Calculated properties

Measurements on ScCu2 (I4/mmm) at ambient pressure find a melting point of 1263 K. ScCu2 (I4/mmm) (under an applied pressure of 5 GPa) was studied in DFT (PBEsol), where its density of electronic states g(E) within roughly 0.2 eV on either side of the Fermi level equals 0.378 states/eV per atom, its average Fermi velocity equals 5.069 10⁵ m/s and its melting point equals 1247 K.

Zr2GeSiS2 (P-4m2) (+1.6% biaxial strain in the (001) plane) was studied in PET-OMat-S (machine-learned potential) (remark: without LO-TO splitting), where its top zone-centre optical mode equals 301 cm^-1.